DFT results

When calcium gallate (space group Pna2<sub>1</sub>) is calculated with r2SCAN0, the ε<sub>∞</sub> is 2.99.
We ran DFT-LDA on Ba3Sr2Ti5O15 (space group C2/m) and found that its ε<sub>∞</sub> is 6.56.
We ran DFT-LDA on bismuth zinc oxyborate (space group Pba2) and found that its ε<sub>∞</sub> is 4.72.
Experiment gives SrSe (Fm-3m) an electronic permittivity of 4.9 (rock-salt). When rock salt strontium selenide (space group Fm-3m) is calculated with hybrid DFT (HSE06), the ε<sub>∞</sub> is 4.64.
When Mg2Si (Fm-3m) is measured, the electronic permittivity is 13.3 (300 K, quoted from Madelung's handbook). When magnesium silicide (space group Fm-3m) is calculated with r2SCAN0, the ε<sub>∞</sub> is 11.5.
Experimentally, TeO2 (P41212) has an electronic permittivity of 5.38 (alpha, tetragonal paratellurite, single crystal, along c, 300 K, FT-IR reflectance). When alpha-TeO2 (space group P41212) is calculated with DFT (r2SCAN), the ε<sub>∞</sub> is 5.00.
We ran RPBE on nickel orthoborate kotoite and found that its ε<sub>∞</sub> is 6.01.
When calcite-type iron carbonate is calculated with PBE0, the ε<sub>∞</sub> is 3.17.